Calculations on YMg$_{4}$Ca (space group F$\bar{4}$3m) with DFT-PBE yield an E$_{f}$ of -0.11 eV atom⁻¹.
Calculations on TiWC (space group P3m1) with MS2 (remark: doubtful: it includes the strain energy of another functional's geometry) yield an E$_{f}$ of -0.44 eV atom⁻¹.
With PET-OMat-S (machine-learned potential), we obtain for tungstic oxide (space group Pbca) (+2% uniaxial strain along [001], other dimensions held) (remark: doubtful) an energy relative to the unstrained structure of 4.959 meV/atom and a longitudinal stress in uniaxial tension (+) or compression (−) of 4.805 GPa.
With PBE0@PBE, we obtain for aluminium oxide (space group R$\bar{3}$) a theoretical minimum direct band gap of 8.212 eV. Experiment gives Al2O3 (R-3c) a band gap of 8.8 eV.
With DFT-PBEsol, we obtain for Sr4ZrTi3O12 (space group Pmmm) (at 6 GPa) a d$_{max}$ from Ti to its first coordination shell of 1.967 Å and a relative volume change of -3.104 %.
With LAK, we obtain for ordered Cd$_{0.5}$Hg$_{0.5}$S$_{0.5}$Se$_{0.5}$ (space group P3m1) (at 4 GPa) a theoretical minimum direct band gap of 0.521 eV.
With WC, we obtain for a two-dimensional crystal of Bi$_{2}$MnTe$_{4}$ (+1.5% biaxial strain in its plane) a max. atomic spin moment m$_{s}$ of 4.298 μB.
Calculations on wurtzite Si$_{0.5}$Ge$_{0.5}$ (space group P6$_{3}$mc) (-2.4% uniaxial strain along [0001]) with DFT-PBE yield a lowest optical-branch frequency at the BZ center (negative for an imaginary mode) of 61.03 cm-1.
With DFT-PBEsol, we obtain for a two-dimensional crystal of GeBi$_{2}$Te$_{4}$ (+1.5% biaxial strain in its plane) (remark: doubtful) a VBM depth below vacuum of 5.38 eV.
With DFT-PBE, we obtain for Sn$_{2}$ZrPd$_{2}$Ca (space group R3m) a D(E) averaged from about 0.2 eV below to about 0.2 eV above E$_{F}$ of 0.738 states/eV per atom.
Calculations on a two-dimensional crystal of CoCdBr$_{4}$ (+2% biaxial strain in its plane) with DFT (r2SCAN) yield a max. atomic spin moment m$_{s}$ of 2.616 μB.
Calculations on ordered Hf$_{0.25}$Zr$_{0.5}$Ti$_{0.25}$O$_{2}$ (space group C222) with DFT-PBE (remark: doubtful: it includes the strain energy of another functional's geometry) yield an E$_{f}$ of -3.37 eV atom⁻¹.
With mBJ, we obtain for MnHgS$_{2}$ (space group Cm) a magnetization M of 0.00 μB/atom.
With DFT-PBEsol, we obtain for KInP2S7 (space group C2) (-2.25% biaxial strain in the (001) plane, other dimensions held) a directional harmonic mean hole mass ⟨1/m$_{h}$*⟩⁻¹ of 0.843 m0, an energy relative to the unstrained structure of 5.671 meV/atom and an average in-plane stress (σ$_{xx}$ + σ$_{yy}$)/2 (tensile > 0) of -1.622 GPa.
Calculations on ordered Ga$_{0.25}$Al$_{0.75}$N (space group Cm) with PET-OMat-S+D3(BJ) (machine-learned potential) yield a volume per atom of 10.7 Å^3/atom.
With DFT-PBEsol, we obtain for AlGa$_{2}$NAs$_{2}$ (space group P3m1) a volume per atom of 18.3 Å^3/atom.
With PW91, we obtain for zinc-blende ZnS (+2% uniaxial strain along [111]) an energy relative to the unstrained structure of 2.552 meV/atom and a longitudinal stress in uniaxial tension (+) or compression (−) of 2.245 GPa.
Calculations on Ni$_{5}$Co$_{4}$Fe$_{2}$Mn (space group Pmm2) with MACE-MPA-0 (machine-learned potential) yield an E$_{f}$ of -0.05 eV atom⁻¹.
Calculations on InSe (space group P63/mmc) (started as wurtzite) with PBE+D3 yield a theoretical band-gap energy of 0.00 eV. In experiments on InSe (phase not stated), the band gap is 1.2 eV.
With rev-vdW-DF2, we obtain for ZnLi$_{2}$ (space group R3m) a D(E) averaged from about 0.2 eV below to about 0.2 eV above E$_{F}$ of 0.400 states/eV per atom and an average v$_{F}$ of 8.060 10⁵ m/s.
With PET-OMAD-S (machine-learned potential), we obtain for Sc$_{3}$Lu$_{2}$N$_{5}$ (space group Immm) a lowest optical-branch frequency at the BZ center (negative for an imaginary mode) of 118.9 cm-1.
Calculations on Cu$_{6}$S$_{2}$HCl (space group C2) with PET-OMat-S (machine-learned potential) yield a Hill-averaged shear modulus G$_{H}$ of 16.66 GPa, a VRH-averaged elastic modulus E of 46.80 GPa, a VRH Poisson's ratio of 0.405, a speed of sound (longitudinal, polycrystalline) of 4.320 km/s, a v$_{t}$ (polycrystal) of 1.730 km/s and a θ$_{D}$ from elastic constants of 239.9 K.
With DFT-PBEsol, we obtain for VBa$_{2}$SbO$_{6}$ (space group P4/mmm) an E$_{f}$ of -2.42 eV atom⁻¹.
Calculations on Co$_{9}$LuGe$_{2}$ (space group I4$_{1}$/amd) with DFT-PBE yield a lattice parameter along the a axis of 9.715 Å and a cell parameter along the c axis of 6.382 Å.
With DFT (r2SCAN), we obtain for Sc$_{2}$BeP$_{2}$S (space group P$\bar{6}$m2) a theoretical band-gap energy of 0.73 eV.
Calculations on In$_{2}$GaSb$_{3}$ (space group Cc) with DFT-PBEsol yield a ρ of 5.659 g/cm3, a mean NN distance of 2.708 Å, a lattice parameter along the a axis of 7.812 Å, a lattice constant b of 13.56 Å, a cell parameter along the c axis of 7.805 Å and a lattice parameter β (conventional cell) of 109.3 deg.
With PBEsol+D3, we obtain for aluminum nitride (space group Fm$\bar{3}$m) a Hill-averaged shear modulus G$_{H}$ of 244.5 GPa, a VRH-averaged elastic modulus E of 561.1 GPa, a stiffness matrix element C11 of 487.0 GPa, a stiffness matrix element C12 of 154.2 GPa and a stiffness matrix element C44 of 316.5 GPa. In the lab, AlN (P63mc) shows a shear modulus of 131 GPa and a Young's modulus of 300 GPa (ceramic, 95% purity, zero open porosity).
Calculations on B2 MnNi with rSCAN yield a D(E) averaged from about 0.2 eV below to about 0.2 eV above E$_{F}$ of 0.538 states/eV per atom, an average v$_{F}$ of 4.695 10⁵ m/s, a spin polarization around the Fermi energy of -42.61 % and a max. atomic spin moment m$_{s}$ of 3.829 μB.
With MACE-MPA-0+D3(BJ) (machine-learned potential), we obtain for Si$_{2}$CO$_{6}$ (space group C222) (remark: without LO-TO splitting) a top zone-centre optical mode of 1221 cm-1.
With PET-OMat-S (machine-learned potential), we obtain for ordered Na$_{0.5}$Li$_{0.5}$GaSe$_{2}$ (space group C222$_{1}$) a volume per atom of 27.0 Å^3/atom.
With r2SCAN+D3(BJ), we obtain for ordered W$_{0.75}$Mo$_{0.25}$S$_{0.5}$Te$_{1.5}$ (space group Pm) a D(E) averaged from about 0.4 eV below to about 0.4 eV above E$_{F}$ of 0.248 states/eV per atom.
Calculations on CoVSi (space group Pnma) with DFT-PBE yield a max. atomic spin moment m$_{s}$ of 0.000 μB.